Computed values

CoCrO5P (space group C2/c) was studied in r2SCANh, where its calculated band gap equals 3.4 eV. CsRb2CuO2 (space group I4/mmm) was studied in HSE06, where its calculated band gap equals 2.7 eV. Al2BiNaO6 (space group R3) was studied in HSE06, where its calculated band gap equals 2.3 eV. Within r²SCAN, Co4MnY (space group F-43m) is found to have a calculated band gap of 0.0 eV. Experiment gives Cu2ZnGeSe4 (I-4) a band gap of 1.38 eV (powder, diffuse reflectance). stannite-type CZGSe was studied in HSE06, where its calculated band gap equals 0.8 eV. cesium hexafluoroantimonate (space group R-3) was studied in PBE, where its calculated band gap equals 5.0 eV. Within PBE, 4H-BaMnO3 (space group P63/mmc) is found to have a calculated band gap of 1.8 eV. CrF6KRb2 (space group Fm-3m) was studied in r²SCAN, where its calculated band gap equals 3.7 eV. CdLi2N2Sr (space group R-3m) was studied in HSE06, where its calculated band gap equals 1.3 eV. As2HgK2Sn (space group Ibam) was studied in HSEsol, where its calculated band gap equals 0.0 eV. Measurements on AlCaSi (phase not stated) find a band gap of 0 eV (a metal, no gap). AlCaSi (space group C2/m) was studied in PBEsol, where its calculated band gap equals 0.0 eV. MnO3Sc (space group R3) was studied in r²SCAN, where its calculated band gap equals 0.3 eV. Within HSE06, AsBiP2Se6 (space group P1) is found to have a calculated band gap of 0.6 eV. spinel zinc gallate (space group Fd-3m) was studied in DD-r2SCANH with spin-orbit coupling, where its calculated band gap equals 5.6 eV. Within r²SCAN, Ac2MgO6Ti (space group C2/m) is found to have a calculated band gap of 3.7 eV. Within HSE06, F3RbV (space group P63/mmc) is found to have a calculated band gap of 4.0 eV. As measured, BaGeLi2S4 (I-42m) has a band gap of 3.66 eV (powder). Within r2SCANh, BaGeLi2S4 (space group I-42m) is found to have a calculated band gap of 3.2 eV. Within HSE06, AgSTl (space group P4/nmm) is found to have a calculated band gap of 1.1 eV. Within HSE06, lutetium(III) selenide (space group Pnma) is found to have a calculated band gap of 1.2 eV. Within r²SCAN, AsLaPSn (space group P4/nmm) (spin polarization neglected) is found to have a calculated band gap of 0.0 eV. Br4Cs2I5Ta3 (space group C2/m) (start: r²SCAN) was studied in GW (G₀W₀@r2SCAN), where its calculated band gap equals 2.4 eV. Li2TiGeO5 (space group P-1) was studied in an optimally tuned hybrid with spin-orbit coupling, where its calculated band gap equals 5.2 eV. double perovskite Br6Cs2InSb was studied in r²SCAN, where its calculated band gap equals 0.2 eV. Within r²SCAN, FeMnO6Sr2 (space group C2/m) is found to have a calculated band gap of 0.8 eV.